Computed values

With AM05, we obtain for α-MnAs [P6$_{3}$/mmc] an average volume per atom of 14.6 Å³ per atom. In the lab, MnAs (Pnma) shows a volume of 16.73 Å³/atom (diffraction). Calculations on B1 MgS (-1.5% uniaxial deformation along [001]) with PBEsol (remark: without LO-TO splitting) yield an ω$_{max}$(Γ) of 281 cm⁻¹. As measured, unstrained MgS (Fm-3m) has a highest zone-centre phonon of 240 cm⁻¹ (infrared spectroscopy). With PET-MAD-S 1.6 (machine-learned potential), we obtain for MgSc$_{2}$S$_{4}$ [Fd$\bar{3}$m] a formation energy from the elements of -2.10 eV/atom. Calculations on SrFe$_{2}$Ge$_{2}$O$_{8}$ [P$\bar{3}$] with r2SCAN yield a magnetic moment of 0.00 μB per atom. Calculations on rocksalt ZnO ((001) biaxial strain, ε = -1%) with rigid-ion Morse (force field) (remark: without LO-TO splitting) yield an ω$_{max}$(Γ) of 371 cm⁻¹. When ZnO (P63mc) is measured, the highest zone-centre phonon is 552 cm⁻¹ (the silent B1 mode, at 10 K, by inelastic neutron scattering, on a single crystal). With MACE-MPA-0 (machine-learned potential), we obtain for ErCuNiSi2 [I-4m2] a lowest zone-center optical phonon frequency (negative if imaginary) of 120.0 cm⁻¹. Calculations on SrAl$_{2}$SnO$_{6}$ [I$\bar{4}$2m] with r2SCAN yield a conduction-band effective mass of 0.37 m_e. With PBE, we obtain for westerveldite (FeAs) an average volume per atom of 13.5 Å³ per atom. Measurements on it find a volume of 13.81 Å³/atom (diffraction). Calculations on InGaO3 [R3c] (-3% biaxial strain in the (0001) plane) with PBEsol (remark: doubtful) yield a reciprocal of the direction-averaged inverse hole effective mass of 1.747 m_e. Calculations on SnCO4 [P2] with PBEsol yield a lowest zone-center optical phonon frequency (negative if imaginary) of 31.96 cm⁻¹. With SevenNet-0 (machine-learned potential), we obtain for ordered Ti$_{0.5}$Zr$_{0.5}$O$_{2}$ [R$\bar{3}$m] (pressure: 9 GPa) an average volume per atom of 10.0 Å³ per atom. With LDA, we obtain for LiGa [Fd$\bar{3}$m] a formation energy from the elements of -0.39 eV/atom. Measurements on it find a formation enthalpy of -69 kJ/mol (by direct reaction calorimetry). With PBE0, we obtain for Mg$_{2}$ZnO$_{3}$ [P$\bar{6}$m2] a calculated bandgap energy of 4.36 eV. With PBE, we obtain for KLaO2 [R-3m] a calculated bandgap energy of 3.87 eV. With PBEsol, we obtain for PtCo3SiS2 [R-3m] an average volume per atom of 13.1 Å³ per atom. With PET-OMat-S (machine-learned potential), we obtain for Zr$_{2}$GeSiO$_{8}$ [I$\bar{4}$] (-0.8% uniaxial deformation along [100]) an elastic strain energy of 0.587 meV per atom and a uniaxial stress (+ tensile, − compressive) of -2.224 GPa. With PBE, we obtain for a 2D sheet of GaSbSe$_{2}$Te (both in-plane lattice constants changed by +1.5%) (remark: doubtful) a CBM depth below vacuum of 5.22 eV. With PBEsol, we obtain for a 2D sheet of GeSb$_{2}$S$_{4}$ (remark: doubtful) a CBM depth below vacuum of 5.87 eV. With PBEsol, we obtain for WTiSi$_{2}$ [Pmc2$_{1}$] (+1% uniaxial deformation along [001]) a maximum distance from W to its first-shell neighbors of 2.602 angstrom and an average lateral strain of -0.344 %. With rSCAN, we obtain for TaNb$_{5}$AsP$_{5}$ [Cm] (+2.25% shear deformation between [001] and [010]) a calculated bandgap energy of 0.00 eV. Calculations on Ti$_{4}$In$_{2}$CN [P$\bar{3}$m1] with LDA (remark: doubtful: it includes the strain energy of another functional's geometry) yield a formation energy from the elements of -1.07 eV/atom. With PBEsol, we obtain for AuNiB [Pmn2$_{1}$] (in the unit cell of PdNiB) a mean density of states in a window of roughly ±0.2 eV centred on E$_{F}$ of 0.216 states/eV per atom. Calculations on GaBP$_{2}$ [P$\bar{4}$m2] with PBE (remark: without LO-TO splitting) yield an ω$_{max}$(Γ) of 663 cm⁻¹. With LDA, we obtain for a sheet of GeS (-0.8% uniaxial strain in its plane, at right angles to a shortest lattice vector) an ionisation energy of 5.01 eV.